Formula, Symmetry, Theory, Mean atomic volume [Å^3/atom], experiment
Mg2MnSbO6, P1, r2SCAN+U, 10.6, -
Al4InTi5, "P4/mmm, #123", r2SCAN, 16.6, -
Al2Ga4O9, "P-3c1, #165", HSE06, 9.2, -
ZnHg3Te4, "P-43m, #215", HSEsol, 32.4, -
ZrHf4N5, "R-3m, #166", r2SCAN, 11.7, -
HgBeSe2, I-42d, r2SCAN+rVV10, 22.0, -
Y2CS, "R-3m, #166", r2SCANh, 19.0, -
stannite CdCu2SiTe4, "I-42m, #121", r2SCAN, 28.0, -
Al2ZnGeN4, "Pmn21, #31", HSE06, 10.9, -
antifluorite Li2Te, -, r2SCAN, 23.0, volume 22.93 Å³/atom (diffraction)
In2Mg2Se4S, "P-3m1, #164", vdW-DF3-opt2, 25.0, -
Pt2ScSi, "Cmcm, #63", optB86b-vdW, 15.9, -